Simulation summary

[PW91] hexagonal Fe3GeZr2 (P63/mmc, hexagonal), +3% axial strain in the [0001] direction: magnetic moment = 0.68 μ_B/atom
[PBE+U] monoclinic Ba3CrMgO6 (C2/c, monoclinic): magnetic moment = 0.18 μ_B/atom
[PBE+U] triclinic Mn2NaO9Si3 (P-1, triclinic): magnetic moment = 0.60 μ_B/atom
[PBEsol] gamma′-NNi4, (110)-plane biaxial strain: +0.5%: magnetic moment = 0.28 μ_B/atom
[PBE] monoclinic AlAuCo (Pm, monoclinic), at a pressure of 2.5 GPa: magnetic moment = 0.28 μ_B/atom
[PBEsol] tetrataenite (FeNi), (001)-plane biaxial strain: -1.2%: magnetic moment = 1.55 μ_B/atom [observed: unstrained FeNi (alloy, Fm-3m): saturation moment per atom = 1.64 μB (magnetic induction)]
[LAK] L12 Fe3Pd (Pm-3m, cubic), P = 3 GPa, initial space group P4/mmm: magnetic moment = 2.27 μ_B/atom
[AM05] rhombohedral CuMgO3 (R-3, rhombohedral): magnetic moment = 0.20 μ_B/atom
[PBE] monoclinic Au2CoCu (C2/m, monoclinic), at a pressure of 6 GPa: magnetic moment = 0.43 μ_B/atom
[PBEsol] cubic FeLa2S6V (Fm-3m, cubic): magnetic moment = 0.36 μ_B/atom
[r2SCAN] monoclinic O6RbTlV2 (Pm, monoclinic): magnetic moment = 0.00 μ_B/atom
[AM05] cubic CoF6Ti (Fm-3m, cubic), (001) biaxial strain, ε∥ = -4.5%, ε⊥ = 0 (remark: not the ground state): magnetic moment = 0.38 μ_B/atom
[PBE] Sc2CoMoO6 (C2/m) (remark: doubtful): magnetic moment = 0.10 μ_B/atom
[PBE] hexagonal Mn2SeTe (P-6m2, hexagonal), (11-20)-plane biaxial strain: +0.5%: magnetic moment = 0.00 μ_B/atom
[optB86b-vdW] rhombohedral LiSe2V (R-3m, rhombohedral): magnetic moment = 0.50 μ_B/atom
[LAK] MnZnS2 (Cm): magnetic moment = 0.00 μ_B/atom
[optB88-vdW] cubic AlC2GaMn6 (Fm-3m, cubic), ferromagnetic order: magnetic moment = 0.77 μ_B/atom
[LDA] rhombohedral Al2Co8NbTi (R3m, rhombohedral): magnetic moment = 0.32 μ_B/atom
[HSEsol] orthorhombic As2Cl2CrZn3 (Cmm2, orthorhombic): magnetic moment = 0.50 μ_B/atom
[MS2] tetragonal CdFe2O4 (I41/amd, tetragonal): magnetic moment = 0.00 μ_B/atom
[PBE] L10 FePd (P4/mmm, tetragonal), magnetic moments reversed on every other (001) plane: magnetic moment = 0.00 μ_B/atom [observed: FePd (disordered fcc, Fm-3m): saturation moment per atom = 1.5 μB (298 K, atomically disordered)]
[LDA] tetragonal Cr2O4Zn (I41/amd, tetragonal): magnetic moment = 0.00 μ_B/atom
[PBE] wurtzite-stannite Cu2GeMnS4, +1.5% shear, axes [001] and [100]: magnetic moment = 0.62 μ_B/atom
[PBE] trigonal Cr5FeSe3Te3 (P3m1, trigonal), (0001)-plane biaxial strain: -1.5%: magnetic moment = 1.46 μ_B/atom